According to DD-r²SCANH with spin-orbit coupling, K₂ThCl₆ (space group No. 147) has a calculated bandgap energy of 7.93 eV.
At the PBE level, LaBr (space group No. 225) shows a calculated bandgap energy of 0.00 eV.
Experiment gives Sc2Se3 (Fddd) a band gap of 2.13 eV. According to HSE06, Sc₂Se₃ (space group No. 70) has a calculated bandgap energy of 1.46 eV.
At the LDA level, Li₃Ba₂Mg (space group No. 194) shows a calculated bandgap energy of 0.00 eV.
According to r²SCAN, CeZrAs₄ (space group No. 99) has a calculated bandgap energy of 0.00 eV.
At the r²SCAN level, Fe3NiAs2 (space group Pm) shows a calculated bandgap energy of 0.00 eV.
According to r²SCAN, KNbWO₆ (space group No. 143) (spin polarization neglected) has a calculated bandgap energy of 4.26 eV.
In the lab, MgTa2O6 (P42/mnm) shows an optical gap of 4.28 eV (at an unstated temperature, from the absorption edge in transmission, on a single crystal). According to HSE06, MgTa₂O₆ (space group No. 136) has a calculated bandgap energy of 4.44 eV.
According to HSE06+D3, SbAsTeSe₂ (space group No. 160) has a calculated bandgap energy of 0.20 eV.
According to DD-r²SCANH with spin-orbit coupling, AcCuMgS₃ (space group No. 63) has a calculated bandgap energy of 2.49 eV.
At the r²SCAN level, KIrTe₂S₆ (space group No. 147) shows a calculated bandgap energy of 1.39 eV.
According to r²SCANh, K₃Na₂LiTeO₆ (space group No. 9) has a calculated bandgap energy of 4.03 eV.
According to r²SCAN, PbLa4I5 (space group C2/m) has a calculated bandgap energy of 0.00 eV.
According to HSE06, Li₆Sb₄S₉ (space group No. 12) has a calculated bandgap energy of 0.77 eV.
According to HSE06, Cs₂NiSb₂ (space group No. 51) has a calculated bandgap energy of 1.31 eV.
According to r²SCAN+U, La₂NiTiO₆ (space group No. 148) has a calculated bandgap energy of 3.47 eV.
When BaAl2O(BO3)2 (R32) is measured, the optical gap is 6.19 eV. According to DD-RSH-CAM with spin-orbit coupling, BaAl₂O(BO₃)₂ (space group No. 155) has a calculated bandgap energy of 9.24 eV.
At the HSE06 level, SiPN3 (space group Cc) shows a calculated bandgap energy of 5.82 eV.
Measurements on BaBi2O6 (P-31m) find a band gap of 2.6 eV (powder, 295 K, diffuse reflectance). At the G0W0 with spin-orbit coupling level, BaBi₂O₆ (space group No. 162) shows a calculated bandgap energy of 3.22 eV.
At the G0W0 with spin-orbit coupling level, KScSn₂S₆ (space group No. 12) shows a calculated bandgap energy of 3.01 eV.
According to HSE06, Li₃Zn₂B₂O₅(BO₃) (space group No. 8) has a calculated bandgap energy of 5.28 eV.
According to G0W0 with spin-orbit coupling, YAuO₂ (space group No. 166) has a calculated bandgap energy of 3.89 eV.
According to HSE06, Sr₃LaP₃ (space group No. 221) has a calculated bandgap energy of 0.00 eV.
At the PBE level, ZrVGe (space group No. 129) shows a calculated bandgap energy of 0.00 eV.
At the r²SCANh level, ZrNF (space group P21/c) shows a calculated bandgap energy of 3.27 eV.
At the DD-r²SCANH with spin-orbit coupling level, BaSi₂S₅ (space group No. 227) shows a calculated bandgap energy of 4.57 eV.
When SiO2 (phase not stated) is measured, the band gap is 9.0 eV (300 K). At the r²SCAN0 level, SiO2 (space group Fd-3m) shows a calculated bandgap energy of 8.28 eV.
At the HSE06 level, InGeI₃ (space group No. 62) shows a calculated bandgap energy of 2.32 eV.
According to HSE06, Cs₂Te₃ (space group No. 36) has a calculated bandgap energy of 1.21 eV.
According to r²SCAN+rVV10, Zr₅S₉Cl₂ (space group No. 12) has a calculated bandgap energy of 0.90 eV.
According to HSE06, K₃AgBr₄ (space group No. 221) has a calculated bandgap energy of 2.85 eV.
At the GW (G0W0 from r²SCAN) level, Li₂SiO₃ (space group No. 12) (start: r²SCAN) shows a calculated bandgap energy of 10.54 eV.